Computed values

Within DFT-PBEsol, rock-salt TiN (Fm-3m) (at 9 GPa) is found to have a D(E_F) of 0.396 states/eV per atom and an average band velocity magnitude at E_F of 7.521 10⁵ m/s.
ThCr2Si2-type BaNi2As2 (uniaxial strain ε = +2% along [001]) was studied in DFT-PBEsol, where its D(E_F) equals 0.796 states/eV per atom.
IrPd3 (P-6m2) (cell parameters taken from IrRh3) was studied in DFT (LDA), where its D(E_F) equals 1.629 states/eV per atom.
GaAlNP (Pmm2) (uniaxial strain ε = -1% along [100]) was studied in DFT (LDA), where its D(E_F) equals 0.051 states/eV per atom.
SnGe (I-4m2) (+2% strain along the [110] axis, no transverse cell relaxation) was studied in DFT-PBEsol, where its D(E_F) equals 0.448 states/eV per atom, its average band velocity magnitude at E_F equals 12.63 10⁵ m/s, its E_strained − E_unstrained equals 3.639 meV per atom and its σ (uniaxial, tension positive) equals 2.529 GPa.
RuSi2 (Fm-3m) was studied in optB88-vdW, where its D(E_F) equals 0.872 states/eV per atom and its average band velocity magnitude at E_F equals 5.076 10⁵ m/s.
Within DFT-r2SCAN, RuWO5 (Amm2) (+1.5% (100) biaxial strain) is found to have a D(E_F) of 0.216 states/eV per atom.
PbGe (F-43m) was studied in DFT-PBEsol, where its D(E_F) equals 0.167 states/eV per atom and its average band velocity magnitude at E_F equals 8.402 10⁵ m/s.
Within DFT-PBE, a 2D sheet of TeMoO6 is found to have a D(E_F) of 0.241 states/eV per atom.
germanium antimonide (GeSb) (F-43m) was studied in LDA (VWN), where its D(E_F) equals 1.156 states/eV per atom and its average band velocity magnitude at E_F equals 4.375 10⁵ m/s.
Ba2CuTe3 (P-6) (at p = 2 GPa) was studied in DFT-PBE (remark: doubtful), where its D(E_F) equals 1.503 states/eV per atom.
VS2 (P-3m1) (+3.6% biaxial strain in the (0001) plane, other dimensions held) was studied in DFT (LDA), where its D(E_F) equals 0.949 states/eV per atom, its average band velocity magnitude at E_F equals 2.643 10⁵ m/s and its average of the two in-plane principal stresses (tension taken as positive) equals 7.796 GPa.
Within DFT-PBE, 1T-RhTe2 (P-3m1) is found to have a D(E_F) of 0.645 states/eV per atom and an average band velocity magnitude at E_F of 5.418 10⁵ m/s.
Cd4SSe3 (P4/mmm) was studied in optB88-vdW, where its D(E_F) equals 0.176 states/eV per atom.
Within DFT-r2SCAN, CaGa2 (R-3m) is found to have a D(E_F) of 0.540 states/eV per atom.
RuNiAl2 (P4/mmm) (+2.4% uniaxial strain along [001]) was studied in DFT (LDA), where its D(E_F) equals 0.344 states/eV per atom, its average band velocity magnitude at E_F equals 5.477 10⁵ m/s, its E_strained − E_unstrained equals 5.723 meV per atom and its σ (uniaxial, tension positive) equals 6.003 GPa.
A 2D sheet of WMoTe4 (uniaxial strain ε_xx = +1%, x ∥ shortest lattice vector) was studied in DFT-PBE, where its D(E_F) equals 0.169 states/eV per atom.
ZnGeN2 (P-6m2) was studied in DFT (LDA) (remark: doubtful), where its D(E_F) equals 0.357 states/eV per atom.
Within DFT-PBE, RePdAgIn (F-43m) is found to have a D(E_F) of 0.488 states/eV per atom, an average band velocity magnitude at E_F of 5.012 10⁵ m/s, a spin polarisation near the Fermi level of 17.82 % and a largest local magnetic moment (spin contribution) of 1.874 μ_B.
Within DFT-PBEsol, NiAs-type PtSn (uniaxial strain ε = -2% along [11-20]) is found to have a D(E_F) of 0.372 states/eV per atom, an average band velocity magnitude at E_F of 9.882 10⁵ m/s, an E_strained − E_unstrained of 0.929 meV per atom and a σ (uniaxial, tension positive) of -0.740 GPa.
RuBN2 (P-6m2) was studied in rVV10, where its D(E_F) equals 0.265 states/eV per atom and its average band velocity magnitude at E_F equals 5.638 10⁵ m/s.
Within DFT-r2SCAN, La2TiAlS6 (P4/mmm) is found to have a D(E_F) of 0.423 states/eV per atom.
Within r2SCAN+SOC, Al2PBi (R-3m) (+2.4% biaxial strain in the (0001) plane) is found to have a D(E_F) of 0.386 states/eV per atom and an average band velocity magnitude at E_F of 8.713 10⁵ m/s.
Pb2HfTaO6 (Fm-3m) was studied in revTPSS, where its D(E_F) equals 0.436 states/eV per atom.
Sr2Mn2ZnSn3 (I4mm) (cell parameters taken from Sr2Mn2ZnBi3) was studied in DFT-r2SCAN, where its D(E_F) equals 0.551 states/eV per atom, its spin polarisation near the Fermi level equals -2.48 % and its largest local magnetic moment (spin contribution) equals 3.721 μ_B.
fcc molybdenum was studied in DFT-PBEsol, where its D(E_F) equals 1.266 states/eV per atom and its average band velocity magnitude at E_F equals 5.391 10⁵ m/s.
Cu (Fm-3m) was studied in DFT-r2SCAN, where its D(E_F) equals 0.284 states/eV per atom and its average band velocity magnitude at E_F equals 11.55 10⁵ m/s.
Within vdW-DF-C09, ScZn3Ag4 (Im-3m) is found to have a D(E_F) of 0.498 states/eV per atom.
titanium disulfide (TiS2) (P-3m1) was studied in DFT (LDA), where its D(E_F) equals 0.207 states/eV per atom and its average band velocity magnitude at E_F equals 3.742 10⁵ m/s.
Within LDA (VWN), tungsten (W) (Im-3m) is found to have a D(E_F) of 0.454 states/eV per atom.
WAsI (P-6m2) (at p = 4 GPa) was studied in PBE+D3(BJ), where its D(E_F) equals 0.719 states/eV per atom.
cobalt (Co) (Fm-3m) was studied in WC, where its D(E_F) equals 1.239 states/eV per atom, its average band velocity magnitude at E_F equals 3.688 10⁵ m/s, its spin polarisation near the Fermi level equals -74.55 % and its largest local magnetic moment (spin contribution) equals 1.714 μ_B. In the lab, Co (cubic close-packed (fcc), nanocrystalline, Fm-3m) shows an ordered moment of 1.8 μB (film, 21.6 nm, for Co, 300 K, SQUID magnetometry).